First-principles data

compound & space group & case & expt. & method & result \\
\hline
LuCoGa5 & P4/mmm & -1% uniaxial strain along [001] & - & PBEsol & density of states within about 0.2 eV of the Fermi level 0.299 states/eV per atom \\
Hf3P2S3 & P-62m & +1% biaxial strain in the (0001) plane & - & PBEsol & density of states within about 0.2 eV of the Fermi level 0.140 states/eV per atom \\
Ni$_{3}$PtCo$_{3}$Fe & P4mm, No. 99 & under uniaxial strain of +2% in the [001] direction & - & PBE & density of states within about 0.2 eV of the Fermi level 1.053 states/eV per atom; spin polarisation near the Fermi level -66.05 %; largest spin moment on one atom 2.796 μB; energy relative to the unstrained cell 2.436 meV/atom; uniaxial stress, positive in tension 3.454 GPa \\
VHfO$_{4}$ & Cmmm, No. 65 & - & - & PBE & density of states within about 0.2 eV of the Fermi level 0.542 states/eV per atom; spin polarisation near the Fermi level 100 %; largest spin moment on one atom 1.003 μB \\
Ti$_{3}$VSi$_{4}$ & Pmmm, No. 47 & (001)-plane biaxial strain: +0.5% & - & r2SCAN & density of states within about 0.2 eV of the Fermi level 0.591 states/eV per atom; energy relative to the unstrained cell 0.419 meV/atom; mean in-plane stress, positive in tension 0.870 GPa \\
Ga3N2As & I-4m2 & - & - & PBE & density of states within about 0.2 eV of the Fermi level 0.098 states/eV per atom \\
ordered Cd$_{0.5}$Mg$_{0.5}$ & P$\bar{6}$m2, No. 187 & in the unit cell of CdZn & - & PW91 & density of states within about 0.2 eV of the Fermi level 0.285 states/eV per atom; mean Fermi velocity 11.97 10⁵ m/s \\
AlCo$_{2}$Ti & P4/mmm, No. 123 & - & AlCo2Ti (Fm-3m): ordered moment 0.35 μB (for Co) & PBE & density of states within about 0.2 eV of the Fermi level 0.429 states/eV per atom; mean Fermi velocity 3.335 10⁵ m/s; spin polarisation near the Fermi level 68.52 %; largest spin moment on one atom 0.640 μB \\
δ-WN & P-6m2 & - & - & WC & density of states within about 0.2 eV of the Fermi level 0.526 states/eV per atom; mean Fermi velocity 6.940 10⁵ m/s \\
Mg$_{3}$CO & Cmme, No. 67 & 8 GPa & - & PBE & density of states within about 0.2 eV of the Fermi level 0.090 states/eV per atom \\
Cu$_{2}$La & P6/mmm, No. 191 & - & - & r2SCAN & density of states within about 0.2 eV of the Fermi level 0.586 states/eV per atom; mean Fermi velocity 5.677 10⁵ m/s \\
VMnO$_{2}$S$_{2}$ & Pm, No. 6 & - & - & r2SCAN & density of states within about 0.2 eV of the Fermi level 0.363 states/eV per atom; spin polarisation near the Fermi level 70.77 %; largest spin moment on one atom 3.395 μB \\